Calculations on In2PAs (space group R3m) (-3% biaxial strain in the (0001) plane) with GFN1-xTB (tight binding) yield a cell volume per atom of 26 Å^3/atom.
With DFT-PBEsol, we obtain for Al5P2As3 (space group Imm2) a cell volume per atom of 22 Å^3/atom.
Calculations on the yttrium gallium indium nitride YGa<sub>2</sub>InN<sub>4</sub> (space group I-4m2) with DFT-PBEsol yield a cell volume per atom of 12 Å^3/atom.
Calculations on the hafnium titanium niobium nitride HfTiNb<sub>2</sub>N<sub>4</sub> (space group P2/m) with MACE-MPA-0 (machine-learned potential) yield a cell volume per atom of 11 Å^3/atom.
Calculations on the Ti-Cd-Pb compound Ti<sub>2</sub>CdPb (space group Pmmm) (ε<sub>biax</sub> = +0.75% in the (001) plane) with DFT-PBEsol yield a cell volume per atom of 19 Å^3/atom.
With PET-OMat-S (machine-learned potential), we obtain for Fe (iron) (space group Fm-3m) a cell volume per atom of 10 Å^3/atom. In experiments on it, the volume is 11.58 Å³/atom (diffraction).
Calculations on tetragonal thallium monosulfide (space group I4/mcm) with DFT-PBEsol yield a cell volume per atom of 25 Å^3/atom. Measurements on TlS (I4/mcm) find a volume of 25.76 Å³/atom (diffraction).
Calculations on the lanthanum lead titanium oxide La<sub>2</sub>PbTiO<sub>6</sub> (space group R-3) (ε<sub>biax</sub> = +1.2% in the (0001) plane) with MACE-MPA-0+D3(BJ) (machine-learned potential) yield a cell volume per atom of 15 Å^3/atom.
Calculations on MoW3S6Se2 (space group Cm) (+1.6% uniaxial strain along [001]) with PET-OMAD-S+D3(BJ) (machine-learned potential) yield a cell volume per atom of 17 Å^3/atom.
Calculations on Cr<sub>2</sub>MgO<sub>14</sub>P<sub>4</sub> (space group P-1) with PBE+U yield a cell volume per atom of 12 Å^3/atom.
With PET-MAD-S 1.6 (machine-learned potential), we obtain for the Cu-Al compound CuAl<sub>5</sub> (space group P-3m1) a cell volume per atom of 15 Å^3/atom.
Calculations on RuO<sub>2</sub> (ruthenium dioxide) (space group P4<sub>2</sub>/mnm) with DFT-PBE yield a cell volume per atom of 11 Å^3/atom. Experiment gives it a volume of 10.45 Å³/atom (diffraction).
Calculations on perovskite mercury titanate (space group R-3c) (+2% uniaxial deformation along [1-100]) with DFT-PBEsol yield a cell volume per atom of 11 Å^3/atom.
Calculations on GaAlPSb (space group Pmm2) (+1% biaxial strain in the (010) plane) with DFT (LDA) yield a cell volume per atom of 24 Å^3/atom.
Calculations on the cadmium bismuth oxide Cd<sub>2</sub>Bi<sub>2</sub>O<sub>7</sub> (space group C2/m) with DFT-PBE yield a cell volume per atom of 17 Å^3/atom.
Calculations on bct tin (space group I4/mmm) (-1.2% uniaxial deformation along [100]) with MACE-MPA-0 (machine-learned potential) yield a cell volume per atom of 27 Å^3/atom. Experimentally, unstrained Sn (I4/mmm) has a volume of 29.51 Å³/atom (diffraction).